Calculated properties

- MnVWTe6 (manganese vanadium tungsten telluride) (P3m1): r2SCAN volume 27.8 Å³/atom
- rock salt scandium arsenide: r2SCAN+rVV10 volume 20.3 Å³/atom; vs experiment: volume 20.39 Å³/atom (diffraction)